Formula, Symmetry, System, Functional, Remark, Result, observed
KLaHf2O6, Amm2, -, HSE06@PBE, -, computed band-gap energy 5.4 eV, -
tetragonal Al5As4Bi, "I-4, no. 82", -, PET-OMAD-S (machine-learned potential), without LO-TO splitting, ω_max(Γ) 339 cm-1, -
B6PAs3Sb2, P3m1, -, GAM, -, bulk modulus B0 124 GPa, -
rhombohedral Au (gold), "R-3m, no. 166", -, r2SCAN, -, average volume per atom 18 Å³/atom, "Au (Fm-3m): volume = 16.88 Å³/atom (293 K, diffraction)"
monoclinic NiSn2P3, "Cm, no. 8", -, LDA, -, average volume per atom 21 Å³/atom, -
ScInS2, P63/mmc, "+1% biaxial strain in the (10-10) plane, other dimensions held", PET-OMAD-S (machine-learned potential), -, strain energy Es 1.722 meV/atom; mean in-plane stress σ∥ (positive = tensile) 1.265 GPa, -
monoclinic Ga6PAs5, "C2, no. 5", +3% uniaxial strain along [100], GLLB-SC, -, hole effective mass (harmonic mean over directions) 0.114 m_0, -
trigonal Ta2TiSiC4, "P3m1, no. 156", P3m1 order with 30% unlike pairs, rSCAN, doubtful: it includes the strain energy of another functional's geometry, relative energy taking the P3m1 atomic ordering with 40% unlike-species pairs as zero -10.58 meV/atom, -
cubic MnAg2Sn, "Fm-3m, no. 225", -, PET-OMat-S (machine-learned potential), -, E_f 0.1 eV per atom, -
trigonal BeCd5Te6, "P3m1, no. 156", -, r2SCAN, -, average electron effective mass 0.11 m_0, -
hexagonal CoNi3, "P-6m2, no. 187", "+1.5% biaxial strain in the (0001) plane, other dimensions held", r2SCAN+rVV10, -, total magnetic moment per atom 1.0 μB per atom, "unstrained Co0.25Ni0.75 (alloy, Fm-3m): saturation moment per atom = 0.89 μB"
CrP2, P-6m2, -, r2SCAN, -, average volume per atom 14 Å³/atom, -
hexagonal MnTe (manganese telluride), "P63/mmc, no. 194", -, MACE-MPA-0 (machine-learned potential), -, average volume per atom 24 Å³/atom, MnTe (Fm-3m): volume = 26.73 Å³/atom (diffraction)
orthorhombic Mg4SSe2Te, "Ama2, no. 40", -, N12, -, average volume per atom 26 Å³/atom, -
tetragonal Rb2SnBr2I2, "I4/mmm, no. 139", on the lattice of Rb2GeBr2I2, LAK, -, computed band-gap energy 1.1 eV, -
YScAlIn3Te6, C2, C2 order with 47% unlike pairs, r2SCAN, -, E_f -0.8 eV per atom, -
trigonal Tl2MnF6, "P-3m1, no. 164", -, PBEsol, -, ρ_calc 6.869 g cm⁻³; average distance from each atom to its closest neighbor 2.061 Å; cell length a 5.777 Å; cell length c 4.832 Å; average Mn-site bond length (6 nearest neighbors) 1.815 Å, -
Li8SnPbO8, Amm2, -, HSE06, -, computed band-gap energy 3.6 eV, -
Ti5Fe4Ni, P4/mmm, -, PBEsol, -, average volume per atom 13 Å³/atom, -
rhombohedral Ba2LaTaO6, "R-3, no. 148", -, DD-r2SCANH, -, computed band-gap energy 5.9 eV, -
BaMgAu, P4/nmm, -, WC, doubtful: it relaxed to a cell whose proportions differ from the given one's by over 8%; without LO-TO splitting, ω_max(Γ) 247 cm-1, -
BaDyO6I, P312, -, SevenNet-0 (machine-learned potential), -, bulk modulus B0 70 GPa, -
MgCuZn2O4, I-42m, at 6 GPa, CHGNet 0.3.0 (machine-learned potential), -, average volume per atom 12 Å³/atom, -
monoclinic HfTaTeSSe2, "Pm, no. 6", +1.2% biaxial strain in the (001) plane, r2SCAN+rVV10, -, cell length a 6.362 Å; length of lattice vector b 3.663 Å; cell length c 25.17 Å; ρ_calc 7.667 g cm⁻³; average distance from each atom to its closest neighbor 2.613 Å; shortest bond length from Ta to its first coordination sphere 2.503 Å, -
orthorhombic BaHg2, "Imma, no. 74", -, SOGGA, -, density of electronic states g(E) within roughly 0.4 eV on either side of the Fermi level 0.670 states/eV per atom, -
CaRhO6Br, P312, +1.2% biaxial strain in the (0001) plane, B1WC, -, computed direct band gap 2.543 eV, -
TaIrCu4, F-43m, -, HSE06, -, bulk modulus B0 220 GPa, -
orthorhombic Ti5MoFe6, "Immm, no. 71", -, r2SCAN, doubtful, total magnetic moment per atom 0.2 μB per atom, -
tetragonal Fe6InSb, "P4/mmm, no. 123", +1.2% biaxial strain in the (001) plane, HSE12, -, density of electronic states g(E) within roughly 0.2 eV on either side of the Fermi level 0.267 states/eV per atom; electron spin polarization in an energy window around EF -44.37 %; largest local spin magnetic moment μ_spin 3.260 μ_B, -
HfTa2Pt2S10, C2/m, -, rev-vdW-DF2, -, average volume per atom 20 Å³/atom, -
MgPb2SnS4, C2/m, -, PET-OMat-S (machine-learned potential), without LO-TO splitting, ω_max(Γ) 242 cm-1, -
kotulskite (palladium monotelluride), -, +2.25% shear strain between [0001] and [1-100], mBEEF, -, density of electronic states g(E) within roughly 0.2 eV on either side of the Fermi level 0.499 states/eV per atom; mean Fermi velocity ⟨vF⟩ 6.057 10⁵ m/s, -